| formula | symmetry | system | functional | mean atomic volume [Å³/atom] | measured |
|---|---|---|---|---|---|
| BaSrRhPb | R3m | - | r²SCAN | 40.9 | - |
| VGe2 | Pnma | - | PBEsol | 14.9 | - |
| MgCd4O5 | I4/m | +2% uniaxial strain along [100] | HSE06 | 12.6 | - |
| Kr | Fm-3m | - | r²SCAN+D3(BJ) | 46.3 | - |
| Sc5Ga2C3 | R-3m | - | PBEsol | 16.1 | - |
| C6F8O4 | P-1 | - | HSE06+D3(BJ) | 13.2 | - |
| RhO2 | R-3m | - | r²SCAN+D3(BJ) | 11.4 | - |
| PtNi | Pmmn | - | SevenNet-l3i5 (machine-learned potential) | 13.3 | - |
| MnPtSi2 | P21 | - | MACE-MPA-0 (machine-learned potential) | 13.0 | - |
| Bi2S3 | P31c | - | PBEsol | 24.8 | Bi2S3 (Pnma): volume = 25.36 Å³/atom (diffraction) |
| Ni2AgCu3Al2 | R3m | - | EAM (force field) | 13.7 | - |
| NbMn3Pd12 | P4/mmm | - | PBEsol | 14.5 | - |
| RaAgSF | P4/nmm | +3% uniaxial strain along [001] | HSE06 | 22.7 | - |
| FeRu3Al12 | Amm2 | -2.25% biaxial strain in the (001) plane | PBEsol | 16.2 | - |
| HfFeRhAl | F-43m | - | SCAN | 14.2 | - |
| MgB2O4 | I4/m | - | HSE06 | 9.7 | - |
| In2AlP2As | P3m1 | - | PBEsol | 24.5 | - |
| Ti3Ru2Fe | P4/mmm | at 6 GPa | r²SCAN | 13.6 | - |
| Ti3Cu5Al2 | P4/mmm | - | SevenNet-0 (machine-learned potential) | 14.1 | - |
| ordered Zr0.5Ti1.5Ge | Fmm2 | +0.8% uniaxial strain along [100] | PBEsol | 16.8 | - |
| MgVO3 | Cmcm | - | r²SCAN | 13.9 | MgVO3 (Cmmm): volume = 13.88 Å³/atom (diffraction) |
| Cu2MnSiSSe3 | Cm | - | r²SCAN | 20.8 | - |
| CH7P7O4 | Pc | -1% biaxial strain in the (100) plane | r²SCAN+D3(BJ)-ATM | 14.3 | - |
| MoNbCo2Si4 | P-4m2 | - | r²SCAN | 12.8 | - |
| TlCuBrI | P3m1 | - | HSE06 | 37.1 | - |
| Al4PAsSb2 | Amm2 | at 1 GPa | LDA | 24.6 | - |
| perfluoronaphthalene (C10F8) | - | - | HSE06+D3(BJ) | 12.8 | volume = 11.76 Å³/atom (100 K, diffraction) |
| hcp V | P63/mmc | - | r²SCAN | 13.7 | V (Im-3m): volume = 13.85 Å³/atom (300 K, diffraction) |
| TiMoTaC3 | P3m1 | at 4 GPa | vdW-DF3-opt2 | 10.3 | - |
| In2ZrCl6 | P-31m | - | vdW-DF-cx | 29.9 | - |
| Nb6GeSb | Pm-3 | - | LDA | 17.3 | - |
| LaPdCuGa | R3m | - | r²SCAN+SOC | 20.2 | - |